DFT results

* Mg$_{2}$Zn$_{4}$Se$_{5}$Te (space group No. 8), -1% biaxial strain in the (100) plane: M11 calculated band gap 7.13 eV
* PbCd$_{3}$Se$_{2}$S$_{2}$ (space group No. 1), Cm order with 54% unlike pairs: DD-r2SCANH calculated band gap 2.11 eV
* tetragonal TiRh, +2% biaxial strain in the (001) plane, other dimensions held: HSE calculated band gap 0.00 eV [measured: unstrained TiRh (phase not stated): band gap = 0 eV (a metal, no gap)]
* Nb$_{5}$AlC$_{2}$ (space group No. 187): MN12-SX calculated band gap 0.00 eV
* Cu3BiSe4 (space group P-43m), on the lattice of Cu3BiS4: GGA-PBEsol calculated band gap 0.00 eV
* Na$_{2}$ZrSeO$_{6}$ (space group No. 148): M06-HF calculated band gap 11.36 eV
* Au$_{2}$Ag$_{2}$Sn$_{3}$ (space group No. 38): GGA-PBEsol calculated band gap 0.00 eV
* FeB-type TiSi (space group Pnma): TM calculated band gap 0.00 eV [measured: band gap = 0 eV (metallic, no gap)]
* chalcopyrite CdSiAs$_{2}$, -1.5% biaxial strain in the (100) plane: GGA-PBEsol calculated band gap 0.65 eV [measured: unstrained CdSiAs2 (I-42d): band gap = 1.6 eV]
* SrCu$_{7}$O$_{12}$ (space group No. 204): GGA-PBEsol calculated band gap 0.00 eV
* Co$_{2}$Ga$_{2}$Se$_{5}$ (space group No. 164): rVV10+SOC calculated band gap 0.00 eV
* Ru2Co8Ni (space group C2/m): HSE calculated band gap 0.00 eV